BrF3 (Cmc21): calculated and measured properties

Volume: calculated: rVV10 15.78 Å³/atom; PET-OMAD-S+D3(BJ) (machine-learned potential) 16.52 Å³/atom; r²SCAN+D3(BJ) 15.45 Å³/atom; PBE+D3(BJ) 16.97 Å³/atom; rev-vdW-DF2 15.71 Å³/atom; SevenNet-l3i5+D3(BJ) (machine-learned potential) 15.57 Å³/atom; HSE06+D3 16.81 Å³/atom; MACE-MPA-0+D3(BJ) (machine-learned potential) 17.69 Å³/atom; PBEsol+D3 14.87 Å³/atom; HSE06+D3(BJ) 16.8 Å³/atom; r2SCAN 16.02 Å³/atom; r²SCAN+rVV10 14.91 Å³/atom | expt.: 16.07 Å³/atom (diffraction)